DFT results

When Co₃Pd (I4/mmm) is calculated with r²SCAN, the μ0M is 1.49 T and the spin polarization P at the Fermi energy is -59 %. When MnTaTe₄ (P3̄m1) is calculated with r²SCAN+rVV10, the μ0M is 0.24 T and the spin polarization P at the Fermi energy is 28 %. When Ba₂MnO₆Sc (Fm3̄m) is calculated with r²SCAN+U, the μ0M is 0.36 T and the spin polarization P at the Fermi energy is -100 %. When Na2MnInCl6 (R3) is calculated with r²SCAN+U+rVV10, the μ0M is 0.19 T and the spin polarization P at the Fermi energy is -35 %. We ran r²SCAN on Cr₂PdV₃ (P4/mmm) and found that its μ0M is 0.15 T and its spin polarization P at the Fermi energy is 79 %. We ran r²SCAN on Mn₆NbV₅ (Cmmm) and found that its μ0M is 0.15 T and its spin polarization P at the Fermi energy is 12 %. When Ba2PuAmO6 (Immm) is calculated with r²SCAN+U, the μ0M is 0.61 T. We ran r²SCAN on BaAl(PO4)2 (P-3m1) and found that its μ0M is 0.072 T and its spin polarization P at the Fermi energy is -92 %. We ran r²SCAN on CoCr₂Ni₉ (P4/mmm) and found that its μ0M is 1.11 T and its spin polarization P at the Fermi energy is -9 %. We ran r²SCAN+U on Li₄Ni₃O₈Sn (C2/m) and found that its μ0M is 0.32 T. We ran r²SCAN on ScMnCoGe2 (I-4m2) and found that its μ0M is 0.60 T and its spin polarization P at the Fermi energy is 36 %. In experiments on GdNi2B2C (I4/mmm), the saturation moment per atom is 1.2 μB (single crystal, in a saturating field, 1.5 K, extraction magnetometry). When GdNi2B2C (I4/mmm) is calculated with r²SCAN, the μ0M is 1.30 T and the spin polarization P at the Fermi energy is 4 %. When AuBa₂NpS₅ (Cmc2₁) is calculated with r²SCAN+rVV10, the μ0M is 0.013 T and the spin polarization P at the Fermi energy is 38 %. When Ga₃Pt₁₂Rh (P4/mmm) is calculated with r²SCAN, the μ0M is 0.11 T and the spin polarization P at the Fermi energy is -14 %. When CPu₃Sb (Pm3̄m) is calculated with r²SCAN, the μ0M is 1.63 T and the spin polarization P at the Fermi energy is 92 %. We ran r²SCAN on Pd₂Pt₄Rh₃ (C2/m) and found that its μ0M is 0.48 T and its spin polarization P at the Fermi energy is -1 %. When LaY6In (P4/mmm) is calculated with r²SCAN, the μ0M is 0.036 T and the spin polarization P at the Fermi energy is 46 %. We ran r²SCAN on LaZrCo10 (Pmmm) and found that its μ0M is 1.05 T and its spin polarization P at the Fermi energy is -56 %. We ran r²SCAN on Fe15GaGe4 (P4/mmm) and found that its μ0M is 1.82 T and its spin polarization P at the Fermi energy is 18 %. When Na3YbF7 (Cm) is calculated with r²SCAN, the μ0M is 0.15 T and the spin polarization P at the Fermi energy is -99 %. We ran r²SCAN on UFe2Zn20 (Fd-3m) and found that its μ0M is 0.050 T and its spin polarization P at the Fermi energy is 17 %. When Fe₁₄IrZn (Cmmm) is calculated with r²SCAN, the μ0M is 2.30 T and the spin polarization P at the Fermi energy is -41 %. We ran r²SCAN on Cl₁₂NSc₇ (R3̄) and found that its μ0M is 0.00 T and its spin polarization P at the Fermi energy is 68 %. When Co2Rh2IrPt2 (C2/m) is calculated with r²SCAN, the μ0M is 0.76 T and the spin polarization P at the Fermi energy is 0.0 %.